DFT results

Q: What does optB86b-vdW give for tetragonal AlGeNd in I41md?
A: The cell length a is 4.240 Å and the length of lattice vector c is 14.697 Å.
Experimentally, it has a = 4.231, c = 14.636 Å (tetragonal LaPtSi type, 173 K, single crystal x-ray diffraction).

Q: What does B3LYP give for defect chalcopyrite zinc selenogallate in I-4?
A: The cell length a is 5.703 Å and the length of lattice vector c is 11.139 Å.
Experimentally, ZnGa2Se4 (I-4) has a = 5.496, c = 10.99 Å (defect chalcopyrite, 298 K, structure uncertain).